Simulation summary

| Compound | Space group | Case | Functional | Remark | Result | measured |
|---|---|---|---|---|---|---|
| mawsonite Cu$_6$Fe$_2$SnS$_8$ | - | - | DFT-PBEsol | not the ground state | volume 17.1 Å³ per atom | volume 18.22 Å³/atom (diffraction) |
| trigonal Ni$_5$Cu$_4$Bi$_2$Sb | No. 156 | on the lattice of Ni5Cu4Sn2Sb | vdW-DF3-opt1 | - | density of states within about 0.4 eV of the Fermi energy 0.499 states/eV per atom | - |
| tetragonal ordered Si$_{0.5}$Ge$_{0.5}$ | No. 115 | +1.5% biaxial strain in the (100) plane | GFN1-xTB (tight binding) | - | energy relative to the unstrained structure 4.699 meV/atom; avg. in-plane stress (+ = tension) 2.124 GPa | - |
| orthorhombic V$_2$Cr$_2$Al$_5$ | No. 71 | - | PBEsol+DMFT | - | largest persistent d-electron local moment in the paramagnet 1.162 μB; maximum short-time (τ = 0) d-shell moment 2.334 μB; quasiparticle mass enhancement 1.916 | - |
| orthorhombic Cs$_2$ZnSi | No. 63 | -3% biaxial strain in the (001) plane | DFT-HSE06 | - | lattice parameter along the a axis 11.30 Å; cell parameter along the b axis 7.760 Å; c-axis length 6.855 Å; theoretical density 3.968 g/cm3; mean nearest-neighbour distance 3.052 Å; smallest first-neighbour distance of cesium 3.738 Å | - |
| triclinic C$_8$H$_6$IN | No. 2 | - | SOGGA11 | - | hole conductivity effective mass (directional harmonic mean) 2.404 m₀ | - |
| orthorhombic InGa$_2$Sc$_3$N$_6$ | No. 38 | +1% biaxial strain in the (001) plane | DFT-r2SCAN | - | hole conductivity effective mass (directional harmonic mean) 0.231 m₀; energy relative to the unstrained structure 1.638 meV/atom; avg. in-plane stress (+ = tension) 2.138 GPa | - |
| AuAlS2 | R3m | - | DFT-HSE06 | - | theoretical direct band gap 2.291 eV; median optical transition energy E$_{med}$ 6.407 eV | - |
| rhombohedral NbPtNi$_2$Al$_4$ | No. 160 | - | SevenNet-0 (machine-learned potential) | - | B$_0$ 174 GPa | - |
| Co6NiTa2Sn2 | P3m1 | - | DFT-HSE06 | - | theoretical band gap E$_g$ 0.00 eV | - |
| cubic Li$_2$BeSn | No. 216 | - | SevenNet-0 (machine-learned potential) | - | G$_{VRH}$ 13.79 GPa; VRH-averaged elastic modulus E 38.67 GPa; c$_{11}$ 80.47 GPa; c$_{12}$ 58.54 GPa; c$_{44}$ 16.07 GPa; ν$_H$ 0.402 | - |
| rhombohedral cobalt metastannate | No. 148 | -1% uniaxial strain along [0001] | BEEF-vdW | - | volume 11.8 Å³ per atom | - |